## MgHf3Pd12 (P4/mmm, No. 123), Co-for-Pd substitution (Co_Pd) (site 1 of 5), on 1 of 24 sublattice sites
N12 results
spin polarisation near the Fermi level: -42.38 %
total spin magnetic moment of the cell: 2.255 Bohr magnetons
largest atomic spin magnetic moment: 1.756 Bohr magnetons

## Ba2CaS3 (Immm, No. 71)
PBEsol results
calculated lowest direct bandgap: 2.083 eV

## TiPt2Cu (I4/mmm, No. 139)
EAM (force field) results
C44: 86.46 GPa
polycrystalline Poisson's ratio ν (Hill average): 0.370

## SrIr2Si2 (I4/mmm)
PET-OMat-S (machine-learned potential) results
VRH shear modulus G: 80.98 GPa
E_Hill: 193.3 GPa
C11: 263.5 GPa
C12: 96.03 GPa
C13: 55.03 GPa
C33: 110.5 GPa

## La8Ge5Sb (I-4, No. 82), neutral La monovacancy (V_La) (3-fold site), supercell size: 28 atoms
r2SCAN results
avg. 1NN radial relaxation around the defect (+ outward, − inward): 0.245 Å
largest atomic shift in the host crystal: 0.511 Å

## ZnIn2SeS3 (Cm)
HSE06 results
cell volume per atom: 25 A^3/atom

## Ba2MgO3 (C2/c, No. 15)
r2SCAN+D3(BJ) results
calculated lowest direct bandgap: 4.117 eV

## (110)-oriented Rh4PtGa5 surface (P4/mmm, No. 123), thickness t = 8.3 Å
PBEsol results
surface energy γ: 1.5 J/m^2

## Sc3In3Ga2N8 (P2/m, No. 10)
r2SCAN results
length of lattice vector a: 5.479 Å
b-axis length: 6.376 Å
lattice parameter c: 5.543 Å

## Fe6GaAl (P4/mmm, No. 123), Pb-for-Al substitution (Pb_Al), on 1 of 4 sublattice sites
r2SCAN+rVV10 results
ΔE_sub: 2.4 eV

## BaIrGa2 (P63/mmc, No. 194), Pb-for-Ga substitution (Pb_Ga), on 1 of 16 sublattice sites
r2SCAN+rVV10 results
density of states N(E) averaged over approximately E_F ± 0.4 eV: 0.604 states/eV per atom

## KTaO3 (P4mm)
PBEsol results
cell volume per atom: 13 A^3/atom
measured: KTaO3 (Pm-3m): volume 12.69 Å³/atom (298 K, diffraction)

## (110)-oriented defect wurtzite HC2N3 surface, thickness t = 7.7 Å
optB86b-vdW results
remark: doubtful: it includes the strain energy of another functional's geometry
surface energy γ: 0.6 J/m^2

## Sr2CrTaO6 (I4/m, No. 87), neutral O monovacancy (V_O) (4-fold site), supercell size: 30 atoms
r2SCAN+rVV10 results
remark: not the ground state
total spin magnetic moment of the cell: 9 Bohr magnetons
largest atomic spin magnetic moment: 2.821 Bohr magnetons

## (11-20)-oriented Sc4Au2CuGa surface (R-3m, No. 166), thickness t = 9.4 Å
r2SCAN results
density of states N(E) averaged over approximately E_F ± 0.2 eV: 0.592 states/eV per atom

## 1T-silicon ditelluride (P-3m1, No. 164), Re-for-Si substitution (Re_Si), doped with 11.1% rhenium
optB88-vdW results
remark: doubtful: it relaxed to a cell whose proportions differ from the given one's by over 8%
density of states N(E) averaged over approximately E_F ± 0.4 eV: 0.568 states/eV per atom

## (010)-oriented Sc2PtPdGa4 surface (Amm2, No. 38), thickness t = 10.6 Å
HSE06 results
workfunction: 4.4 eV

## (11-20)-oriented Sr2P surface (R-3m, No. 166), thickness t = 8.8 Å
HSE06 results
remark: doubtful: it includes the strain energy of another functional's geometry
surface energy γ: 0.6 J/m^2

## TiMo2Ga2 (P4/mbm), (100) surface, 6.7 Å film
HSE06 results
density of states N(E) averaged over approximately E_F ± 0.2 eV: 0.537 states/eV per atom

## MgZn7O8 (I-42m, No. 121), P-for-O substitution (P_O) (next to 4 Zn), on 1 of 16 sublattice sites
r2SCAN+D3(BJ) results
calculated occupied-unoccupied gap: 0.000 eV

## Nb5SnGe2 (Fmmm, No. 69), neutral antisite Nb on the Sn sublattice (Nb_Sn), supercell size: 32 atoms
r2SCAN results
avg. 1NN radial relaxation around the defect (+ outward, − inward): -0.039 Å
largest atomic shift in the host crystal: 0.076 Å

## La2Ag4InGa3 (P-4m2, No. 115), neutral La monovacancy (V_La), supercell size: 30 atoms
r2SCAN results
avg. 1NN radial relaxation around the defect (+ outward, − inward): -0.005 Å
largest atomic shift in the host crystal: 0.109 Å

## InAl4Sb5 (I-4m2, No. 119)
revTPSS results
orientationally averaged effective hole mass (harmonic average): 0.173 mₑ

## CuIn2AsTe2 (I-4m2, No. 119)
PBEsol results
bulk modulus B: 52 GPa